Computed values

formula & symmetry & case & method & result & experiment \\
\hline
SrAl2ZrO6 & P4/mmm & - & DFT (PBE) & mean electron effective mass 0.64 m_e & - \\
NbO2 & Fm-3m & at 6 GPa & SevenNet-0 (machine-learned potential) & volume 10.3 Å³/atom & NbO2 (I41/a) at ambient pressure: volume 11.72 Å³/atom (diffraction) \\
zinc-blende CdS & F-43m & - & PBE0 & calculated smallest direct gap 2.487 eV & band gap 2.42 eV (sphalerite, 298 K) \\
Li$_2$TaNbP$_2$F$_2$ & No. 187 & - & DFT (PBEsol) & formation energy -1.10 eV/atom & - \\
InGa$_2$AlSb$_4$ & No. 160 & (11$\bar{2}$0) biaxial strain, ε = -1% & PET-OMAD-S (machine-learned potential) & energy relative to the unstrained cell 1.743 meV/atom; mean in-plane stress, positive in tension -0.937 GPa & - \\
orthorhombic silicon diselenide & - & - & PBE0 & calculated band gap 3.17 eV & SiSe2 (phase not stated): band gap 2.4 eV \\
InAl$_2$N$_3$ & No. 36 & +0.75% strain applied along the [001] axis & DFT (PBEsol) & calculated smallest direct gap 1.469 eV & - \\
Ta$_2$Ru$_2$Ni$_3$Si$_8$ & No. 160 & (0001) biaxial strain, ε = +0.5% & MACE-MPA-0 (machine-learned potential) & volume 15.0 Å³/atom & - \\